Computed values

Task: estimate the DFT (PBEsol) result for Mg3ZnGe2O8 (R-3m).
Answer: atomic volume 10.2 Å3/atom

Measurements on Fe4N (P-43m) find a volume of 10.89 Å³/atom (diffraction).
Task: estimate the DFT (PBEsol) result for Fe4N (Pm-3m).
Answer: atomic volume 10.0 Å3/atom

Q: What does Stillinger-Weber (force field) give for Hg3S2Se (P3m1) (pressurized to 3 GPa)?
A: The atomic volume is 24.9 Å3/atom.

Q: What does MACE-MPA-0 (machine-learned potential) give for TiRuWN3 (Pm)?
A: The atomic volume is 10.1 Å3/atom.

Q: What does DFT (PBE) give for Hf3Nb3Al2C4 (P-3m1) (uniaxially strained by -0.75% along [0001])?
A: The atomic volume is 14.4 Å3/atom.

Q: What does CHGNet 0.3.0 (machine-learned potential) give for WIrO4 (Pmmm) (remark: doubtful: it relaxed to a cell whose proportions differ from the given one's by over 8%)?
A: The atomic volume is 11.6 Å3/atom.

Task: estimate the PBE+U result for KFeHfF7 (Cmcm).
Answer: atomic volume 14.8 Å3/atom

Experiment gives unstrained Si3N4 (P63/m) a volume of 10.42 Å³/atom (diffraction).
Task: estimate the DFT (PBEsol) result for γ-Si3N4 (biaxial ε_∥ = -1.6%, (001) plane).
Answer: atomic volume 8.1 Å3/atom